LDA run on trigonal Sn2Ge3Si7 (P3m1) finished: N(E) within ~0.4 eV of E_F = 0.128 states/eV per atom
PBE run on tetragonal AgAu (P4/mmm), (101) face, 11.7 Å slab (remark: doubtful: it includes the strain energy of another functional's geometry) finished: specific surface energy = 0.8 J/m^2
PBEsol run on rhombohedral ordered Al0.75In0.25As0.25Sb0.75 (R3m), (11-20) face, 8.7 Å slab finished: IP = 4.7 eV
PBEsol run on monoclinic TeSe5 (C2) finished: shortest interatomic distance = 2.438 Å
HSE03 run on trigonal sodium chromium disulfide (P-3m1) finished: calculated energy gap = 2.2 eV
LDA run on alpha-lithium gallate, (11-20) face, 4.3 Å slab finished: calculated E_g^dir = 2.138 eV [experimental value: bulk LiGaO2 (orthorhombic, Pna21): band gap 5.6 eV]
MACE-MPA-0 (machine-learned potential) run on monoclinic ordered NaO3I0.5Br0.5 (P2_1) finished: polycrystalline transverse sound velocity = 1.996 km/s, Debye temperature Θ_D from the average sound velocity = 259.2 K
PBEsol run on orthorhombic AgAlSeTe (I2_12_12_1), neutral Al antisite on the Te site (AlTe), 32 atoms per supercell (remark: doubtful: the moment doesn't fit the electron count, so bands are partly filled on this k-mesh) finished: calculated E_gap (HOMO-LUMO) = 0.000 eV
PBEsol run on trigonal ordered Mg0.5Cd0.25Zn0.25Te (P3m1), Al on the Cd site (AlCd), 1 out of 4 finished: lattice parameter a = 4.495 Å, lattice constant c = 14.66 Å, mean dopant–neighbour distance over the 4 closest atoms = 2.681 Å, lattice volume change on a per-atom basis = -0.459 %
Buckingham (force field) run on titanium dioxide-B, (001) face, 6.3 Å slab finished: specific surface energy = 1.0 J/m^2 [experimental value: TiO2 (rutile, P42/mnm): mean surface energy 2.2 J/m² (anhydrous surface)]
PBEsol run on rhombohedral antimony (R-3m), (0001) face, 11.0 Å slab finished: specific surface energy = 0.3 J/m^2
PBEsol run on W4Mo (R-3m) finished: N(E) within ~0.2 eV of E_F = 0.493 states/eV per atom
LDA run on orthorhombic ordered Ta0.75Nb0.25W (Pmmm) finished: ΔE_f = -0.1 eV/atom
PET-OMAD-S (machine-learned potential) run on cubic sodium bismuthide, (110) face, 16.1 Å slab finished: specific surface energy = 0.3 J/m^2
PBEsol run on α-lead fluoride, (010) face, 7.7 Å slab finished: IP = 6.6 eV
r2SCAN+D3(BJ) run on 1T'-molybdenum ditelluride, neutral H interstitial (H(i)), 24 atoms per supercell finished: N(E) within ~0.4 eV of E_F = 0.324 states/eV per atom
PBE+D3(BJ) run on ZrSn3S4Se4 (P3m1), Sb substituting for S (site 1 of 4), 1 in 12 finished: lattice parameter a = 3.733 Å, lattice constant c = 23.89 Å, mean dopant–neighbour distance over the 3 closest atoms = 2.921 Å, lattice volume change on a per-atom basis = 1.153 %
PBE run on RhPtO4 (Cmmm) finished: N(E) within ~0.2 eV of E_F = 0.655 states/eV per atom
PBEsol run on monoclinic ordered Hf0.5Zr0.5O2 (P2_1/m) finished: lattice parameter a = 6.276 Å, lattice parameter b = 3.575 Å, lattice constant c = 6.278 Å, crystallographic density D_x = 8.403 g/cm3, average distance from each atom to its closest neighbor = 2.069 Å, β angle of the conventional unit cell = 110.6 °
MS2 run on monoclinic Ti5CN4 (C2/m) finished: N(E) within ~0.4 eV of E_F = 0.359 states/eV per atom
r2SCAN+D3(BJ) run on monoclinic ordered In0.5Ga0.5As (Cm), (010) face, 4.1 Å slab finished: calculated energy gap = 1.8 eV [experimental value: bulk In0.5Ga0.5As (alloy, F-43m): band gap 0.75 eV]
PET-OMat-S (machine-learned potential) run on monoclinic Sc2FeCoRh2 (C2/m) finished: ΔE_mix vs. Imma ScFeRh and Imma ScCoRh = -11.28 meV per atom
r2SCAN run on trigonal BaCdSnH2 (P3m1) finished: N(E) within ~0.4 eV of E_F = 0.039 states/eV per atom
PBE+D3(BJ) run on hexagonal gallium telluride (P6_3/mmc), two-dimensional crystal, 1 monolayer finished: average distance from each atom to its closest neighbor = 2.563 Å, separation of the outermost nuclei along the surface normal = 5.012 Å, lattice parameter a = 4.078 Å
HSE06 run on ordered GaSe0.5S0.5, neutral S antisite on the Se site (SSe) in a sheet, 36 atoms per supercell finished: calculated widest band gap in the vicinity of the Fermi level = 3.143 eV, calculated E_gap (HOMO-LUMO) = 3.143 eV
PBEsol run on rhombohedral ordered In0.2Ga0.8Sb (R3m), (11-20) face, 8.8 Å slab finished: IP = 4.6 eV
r2SCAN+rVV10 run on orthorhombic RuGeS (Pmn2_1), Mn on the Ru site (MnRu), Mn doping level: 12.5% finished: calculated widest band gap in the vicinity of the Fermi level = 0.271 eV, calculated E_gap (HOMO-LUMO) = 0.271 eV
PBEsol run on Ti2P (P31m), Se substituting for P (site 2 of 2), 1 in 9 finished: lattice parameter a = 6.584 Å, lattice constant c = 3.463 Å, mean dopant–neighbour distance over the 9 closest atoms = 2.647 Å, lattice volume change on a per-atom basis = 0.842 %
PBE run on α-Ga4GeO8 finished: lattice parameter a = 12.43 Å, lattice parameter b = 3.049 Å, lattice constant c = 9.532 Å [experimental value: a = 12.169, b = 3.005, c = 9.414 Å (diffraction, on the paper's own axes)]
PBEsol run on GaAlN2 (Cm), (010) surface, 4.7 Å film finished: specific surface energy = 2.2 J/m^2
PBEsol run on Ni2MnGa, film, in (100) orientation,, thickness ≈ 8 Å, indexed as {110} in the underlying tetragonal cell, Sc substituted for the outermost Mn finished: workfunction = 3.9 eV
PBEsol run on PbCdSnTe3 (P3m1) finished: volume per atom = 30 Å3/atom